crystal & space group & system & method & result & expt. \\
\hline
ZB gallium(III) arsenide & - & - & DFT (r2SCAN) & volume 22.9 Å³/atom & volume = 22.59 Å³/atom (diffraction) \\
SnSi2Ge3 & P3m1 & at 3 GPa & LDA (VWN) & density of states within about 0.2 eV of the Fermi level 0.072 states/eV per atom & - \\